First-principles data

Task: estimate the SG4 result for cubic perovskite BaMoO3 (-1% uniaxial strain along [111]).
Answer: mean atomic volume 13 Å^3/atom

Q: What does r2SCAN give for chalcopyrite copper aluminum diselenide (-2% biaxial strain in the (100) plane)?
A: The mean atomic volume is 21 Å^3/atom.
In experiments on unstrained CuAlSe2 (I-42d), the volume is 21.54 Å³/atom (diffraction).

Q: What does r2SCAN give for CdHgZn2TeSe3 (space group Cm)?
A: The mean atomic volume is 27 Å^3/atom.

Task: estimate the HISS result for TiNi5 (space group Cmmm).
Answer: mean atomic volume 11 Å^3/atom

Task: estimate the LDA result for NiPt2Pd (space group P4/mmm) (remark: doubtful).
Answer: mean atomic volume 13 Å^3/atom

Task: estimate the r2SCAN result for TiGeO4 (space group I-4m2) (-2% biaxial strain in the (001) plane).
Answer: mean atomic volume 11 Å^3/atom

Task: estimate the r2SCAN result for Cr2Zn (space group I4/mmm) (remark: not the ground state; doubtful).
Answer: mean atomic volume 12 Å^3/atom

Task: estimate the optB88-vdW result for GeSSe (space group P-3m1).
Answer: mean atomic volume 22 Å^3/atom

Q: What does r2SCAN+SOC give for Au2AgZn (space group P4/mmm) (at 12 GPa)?
A: The mean atomic volume is 15 Å^3/atom.

Task: estimate the CHGNet 0.3.0 (machine-learned potential) result for Cu3Au-type VIr3 (at 6 GPa).
Answer: mean atomic volume 14 Å^3/atom
Experiment gives VIr3 (Pm-3m) at ambient pressure a volume of 13.83 Å³/atom (diffraction).

Q: What does rVV10 give for manganese disilicide (space group P4/mmm)?
A: The mean atomic volume is 13 Å^3/atom.

Q: What does LDA give for MgAg2Cu (space group I4/mmm) (-2.4% biaxial strain in the (110) plane)?
A: The mean atomic volume is 15 Å^3/atom.

Task: estimate the PBEsol result for Cd2PbSiPAs3 (space group P1).
Answer: mean atomic volume 26 Å^3/atom

Task: estimate the r2SCAN+SOC result for LaAuS2 (space group Pmma).
Answer: mean atomic volume 25 Å^3/atom

Q: What does r2SCAN give for Hf4InAl (space group P-6m2)?
A: The mean atomic volume is 21 Å^3/atom.

Q: What does PET-OMAD-S+D3(BJ) (machine-learned potential) give for AuIrS2 (space group R-3m) (+1% uniaxial strain along [0001])?
A: The mean atomic volume is 18 Å^3/atom.